Computed values

Crystal; Symmetry; Case; Functional; Remark; Result; lab value
O5V2; P-1; +3% (100) biaxial strain; HSE06 hybrid DFT; -; calculated smallest direct gap 2.961 eV; unstrained O5V2 (Pmmn): smallest direct gap = 2.3 eV (powder, diffuse reflectance)
HfO8Ti2Zr; P2; -; DFT (PBEsol); -; volume 11.2 Å³ per atom; -
AlC4SiZr6; P-6m2; -; DFT (PBEsol); -; "density 5.933 g/cm³; mean distance to the nearest neighbour 2.381 Å; lattice constant a 3.306 Å; lattice constant c 19.23 Å; mean distance from the Zr site to its first shell of neighbours 2.306 Å"; -
L12 Cu3Pd; Pm-3m; initial structure: P4/mmm, variant 2; r2SCAN meta-GGA; doubtful: it includes the strain energy of another functional's geometry; energy relative to the P4/mmm (form 1) structure 3.63 meV/atom; -
NaCl-type SbSn; -; -; DFT (PBE); -; "density of states within about 0.2 eV of the Fermi level 0.475 states/eV per atom; mean Fermi velocity 13.03 10⁵ m/s; shear modulus (Hill average) 25.45 GPa; Young's modulus (Hill average) 65.48 GPa; elastic constant C11 120.6 GPa; elastic constant C12 16.37 GPa"; -
PdPtRb4; R-3m; -; DFT (PBEsol); -; "elastic constant C13 9.92 GPa; elastic constant C33 19.07 GPa; elastic constant C44 7.34 GPa; Poisson's ratio (Hill average) 0.301; longitudinal speed of sound in a polycrystal 2.178 km/s; transverse speed of sound in a polycrystal 1.162 km/s"; -
NbCoNiAl; P4mm; -; PET-OMat-S (machine-learned potential); -; volume 13.0 Å³ per atom; -
ordered Mg0.5Zn0.5O; R3m; -; DFT (PBE); -; volume 12.5 Å³ per atom; -
Nb2WTiO8; Pm; -0.8% biaxial strain in the (001) plane; r2SCAN meta-GGA; doubtful; energy relative to the unstrained cell 1.395 meV/atom; -
wurtzite Si0.5Ge0.5; -; uniaxial strain ε = -3% along [11-20]; PET-OMAD-S (machine-learned potential); -; "energy relative to the unstrained cell 8.043 meV/atom; uniaxial stress, positive in tension -4.063 GPa"; -
SiO2; P6422; +1.5% uniaxial strain along [1-100]; BKS (force field); -; "energy relative to the unstrained cell 1.309 meV/atom; uniaxial stress, positive in tension 2.058 GPa"; -
Pd4Ga3Si; R3; -; PET-MAD-S 1.6 (machine-learned potential); -; formation energy -0.63 eV per atom; -
ordered GaTe0.5S0.5; R-3m; -0.5% (10-10) biaxial strain; DFT (PBEsol); -; "density of states within about 0.2 eV of the Fermi level 0.410 states/eV per atom; mean Fermi velocity 8.598 10⁵ m/s; energy relative to the unstrained cell 0.453 meV/atom; mean in-plane stress, positive in tension -0.514 GPa"; -
NbSe4V; P-6m2; -; DFT-LDA; -; volume 19.8 Å³ per atom; -
InLuO7Si2; C2; -; DFT (PBE); -; hole mass (harmonic mean over directions) 2.738 m_e; -
AlN; F-43m; -; r2SCAN meta-GGA; -; bulk modulus 211 GPa; AlN (P63mc): bulk modulus = 200 GPa (polycrystal, ultrasonic)